First-principles data

Calculations on orthorhombic Ag3Cu4Hf4Pd [No. 25] with HSE06 yield a DOS within ~0.4 eV of E_F of 0.328 states/eV per atom. Calculations on rock-salt aluminium nitride (-2% uniaxial strain parallel to [110]) with rSCAN (remark: doubtful) yield a m_e* of 0.40 mₑ. Calculations on rhombohedral MnPtTe [No. 160] (-1.5% uniaxial strain parallel to [1-100]) with GGA-PBEsol yield a DOS within ~0.4 eV of E_F of 0.314 states/eV per atom, a maximum local spin moment of 4.036 Bohr magnetons, an elastic strain energy of 0.604 meV atom⁻¹ and a uniaxial stress σ (positive in tension) of -0.725 GPa. With r²SCAN, we obtain for K2NiF4-type dicalcium germanate ((001) plane strained biaxially by -0.75%) a V/N of 11.6 Å³ per atom. Experimentally, unstrained Ca2GeO4 (Pnma) has a volume of 14.46 Å³/atom (295 K, diffraction). Calculations on monoclinic As3BIn4Sb2 [No. 8] ((001) plane strained biaxially by +2%) with PET-MAD-S 1.6 (machine-learned potential) yield a V/N of 27.8 Å³ per atom. Calculations on trigonal CMg2NTi4 [No. 164] (-3% uniaxial strain parallel to [0001]) with PET-OMAD-S (machine-learned potential) yield a V/N of 14.3 Å³ per atom. Calculations on LuFeSi [P4/nmm] with r2SCAN+rVV10 yield a V/N of 16.4 Å³ per atom. Calculations on cubic Ca8Co [No. 225] with HSE06 (remark: doubtful: it includes the strain energy of another functional's geometry) yield a formation enthalpy of 0.15 eV/atom. Calculations on wurtzstannite copper zinc silicon selenide with r²SCAN yield a length of lattice vector a of 7.742 Å, a lattice parameter b of 6.771 Å, a lattice parameter c of 6.452 Å, a crystal density of 5.268 g/cm^3 and an average nearest-neighbor distance of 2.341 Å. Experimentally, it has a = 7.83, b = 6.737, c = 6.449 Å (295 K, X-ray powder diffraction, on the paper's own axes) and a density of 5.242 g/cm³ (wurtz-stannite, 300 K, X-ray). Calculations on orthorhombic Au5Co [No. 65] with PET-OMat-S (machine-learned potential) (remark: not the ground state; without LO-TO splitting) yield a highest optical phonon frequency at Γ of 149 cm-1. With r²SCAN, we obtain for V4Co5Sb5 [I-4] (+2% biaxial strain in the (100) plane, other dimensions held) (remark: doubtful) a directional harmonic mean hole mass ⟨1/m_h*⟩⁻¹ of 2.223 mₑ. With HSEsol, we obtain for triclinic C4H8N10O8 [No. 2] (at a pressure of 1.5 GPa) a calculated band gap of 3.64 eV. Calculations on CoCu [Pm-3m] with GGA-PBEsol (remark: without LO-TO splitting) yield a highest optical phonon frequency at Γ of 283 cm-1. With r²SCAN, we obtain for tetragonal Co2Lu3Zn [No. 123] a magnetic moment per atom of 0.15 μB/atom. With SOGGA, we obtain for Cr7Ga [I4/mmm] (remark: doubtful: it includes the strain energy of another functional's geometry) a formation enthalpy of 0.01 eV/atom. Calculations on trigonal HfMo2N4Nb [No. 156] with AM05 yield a DOS within ~0.4 eV of E_F of 0.481 states/eV per atom.